Simulation summary

With DFT-PBEsol, we obtain for O substituting for S in TaInS2 (P3m1) (1 in 18) a lattice parameter a of 3.254 angstrom, a unit-cell parameter c of 8.703 angstrom, an average nearest-neighbor distance at the 3-coordinate dopant site of 2.090 angstrom and a relative change in volume per atom of -1.247 %. Experimentally, GaN (P63mc) has a = 3.189, c = 5.186 Å (wurtzite, single crystal, 5e+19 carriers per cm³, 298 K, high-pressure grown platelets). Calculations on wurtzite GaN (P63mc) with DFT-PBEsol yield a lattice parameter a of 3.182 angstrom and a unit-cell parameter c of 5.183 angstrom. With DFT-PBEsol, we obtain for a substitutional indium impurity at the silicon site (site 4 of 4) in PdPtIr2Si4 (Pm) (25% In-doped) a lattice parameter a of 5.600 angstrom, a b lattice parameter of 3.465 angstrom, a unit-cell parameter c of 6.409 angstrom, an average nearest-neighbor distance at the 8-coordinate dopant site of 2.724 angstrom and a relative change in volume per atom of 8.001 %. With DFT-PBEsol, we obtain for CdHg2ZnTe4 (I-4) a lattice parameter a of 6.395 angstrom and a unit-cell parameter c of 12.76 angstrom. With DFT-r2SCAN, we obtain for a (001) thin film of strontium telluride (SrTe) (ca. 13 Å thick) a lattice parameter a of 4.740 angstrom, an average distance from each atom to its closest neighbor of 3.318 angstrom and a vertical height h between the lowest and highest atoms of 10.19 angstrom. With DFT-PBEsol, we obtain for GaBPAs (R3m) a lattice parameter a of 3.580 angstrom and a unit-cell parameter c of 18.11 angstrom. With DFT-PBE, we obtain for Ge3As4 (P-43m) a lattice parameter a of 5.524 angstrom, a density of 5.100 g cm⁻³, an average distance from each atom to its closest neighbor of 2.508 angstrom and an average distance from Ge to its 4 nearest neighbors of 2.508 angstrom. Calculations on TeCrO6 (Pm) with PBE+D3(BJ) yield a lattice parameter a of 3.868 angstrom, a b lattice parameter of 6.133 angstrom, a unit-cell parameter c of 5.236 angstrom, a density of 3.951 g cm⁻³, an average distance from each atom to its closest neighbor of 1.725 angstrom and a β (conventional cell) of 111.2 degrees. Calculations on ordered Sn0.5Ge0.2Si0.3 (R3m) with DFT-PBEsol yield a lattice parameter a of 4.243 angstrom and a unit-cell parameter c of 52.84 angstrom. Calculations on a substitutional manganese impurity at the cobalt site (4-fold site) in tricobalt tetroxide (Co3O4) (I41/amd) (1/12 substitution) with DFT-PBE (remark: doubtful: the cells may be in different spin or electronic states, so their differences needn't come from the stated change) yield a lattice parameter a of 5.746 angstrom, a unit-cell parameter c of 8.128 angstrom, an average nearest-neighbor distance at the 4-coordinate dopant site of 1.969 angstrom and a relative change in volume per atom of 3.529 %. With DFT-PBE, we obtain for SrPbTi2O6 (P4mm) a lattice parameter a of 5.535 angstrom, a unit-cell parameter c of 4.196 angstrom, a density of 6.286 g cm⁻³, an average distance from each atom to its closest neighbor of 2.028 angstrom and an average distance from Ti to its 5 nearest neighbors of 1.942 angstrom. With DFT-PBEsol, we obtain for a substitutional silver impurity at the cadmium site (site 3 of 6) in Cd6S5Se (P3m1) (4.17% Ag-doped) a lattice parameter a of 4.141 angstrom, a unit-cell parameter c of 20.38 angstrom, an average nearest-neighbor distance at the 4-coordinate dopant site of 2.506 angstrom and a relative change in volume per atom of -0.517 %. With DFT-PBEsol, we obtain for tungsten(VI) oxide (WO3) (P4/mmm) ((001) biaxial strain, ε_∥ = -1%) a lattice parameter a of 3.763 angstrom and a unit-cell parameter c of 3.815 angstrom. With DFT-r2SCAN, we obtain for a substitutional sodium impurity at the hafnium site in NbTaHf2N4 (P-6m2) (1/8 substitution) a lattice parameter a of 3.038 angstrom, a unit-cell parameter c of 11.02 angstrom, an average nearest-neighbor distance at the 6-coordinate dopant site of 2.301 angstrom and a relative change in volume per atom of -0.340 %. With DFT-PBE, we obtain for a substitutional germanium impurity at the antimony site in B2AlP2Sb (P3m1) (1/4 substitution) a lattice parameter a of 3.562 angstrom, a unit-cell parameter c of 9.020 angstrom, an average nearest-neighbor distance at the 3-coordinate dopant site of 2.113 angstrom and a relative change in volume per atom of -2.770 %. In experiments on TlInSe2 (I4/mcm), a = 8.075 Å. With DFT-PBEsol, we obtain for TlSe-type thallium indium diselenide a lattice parameter a of 7.988 angstrom and a unit-cell parameter c of 6.814 angstrom. Calculations on Hg2Cd2Se3Te (Pm) with DFT-PBEsol yield a lattice parameter a of 7.171 angstrom, a b lattice parameter of 4.389 angstrom and a unit-cell parameter c of 7.597 angstrom. With DFT-PBEsol, we obtain for W3Ta2CN4 (P-6m2) a lattice parameter a of 2.904 angstrom and a unit-cell parameter c of 14.30 angstrom. With DFT-PBEsol, we obtain for Ga2In2As3Sb (R3m) a lattice parameter a of 4.233 angstrom and a unit-cell parameter c of 41.73 angstrom. With DFT-PBE, we obtain for a substitutional indium impurity at the zinc site (site 2 of 2) in ordered Mg0.25Zn0.75O (I-42m) (1/12 substitution) a lattice parameter a of 4.661 angstrom, a unit-cell parameter c of 9.318 angstrom, an average nearest-neighbor distance at the 4-coordinate dopant site of 2.123 angstrom and a relative change in volume per atom of 2.641 %. Calculations on Ni substituting for Pd in LuPd3 (Pm-3m) (1 in 24) with DFT-PBEsol yield a lattice parameter a of 4.008 angstrom, an average nearest-neighbor distance at the 12-coordinate dopant site of 2.805 angstrom and a relative change in volume per atom of -0.682 %. Calculations on a substitutional sulfur impurity at the phosphorus site (site 2 of 2) in ordered AlP0.75As0.25 (Amm2) (1/18 substitution) with DFT-r2SCAN yield a lattice parameter a of 3.901 angstrom, a b lattice parameter of 7.802 angstrom, a unit-cell parameter c of 11.05 angstrom, an average nearest-neighbor distance at the 4-coordinate dopant site of 2.448 angstrom and a relative change in volume per atom of -0.407 %. Calculations on ordered SnAs0.75P0.25 (Pm-3m) with DFT-PBE yield a lattice parameter a of 5.757 angstrom. With DFT-r2SCAN, we obtain for a substitutional silicon impurity at the aluminum site in Al12Mn (Im-3) (1/24 substitution) a lattice parameter a of 7.394 angstrom, an average nearest-neighbor distance at the 11-coordinate dopant site of 2.737 angstrom and a relative change in volume per atom of -0.581 %.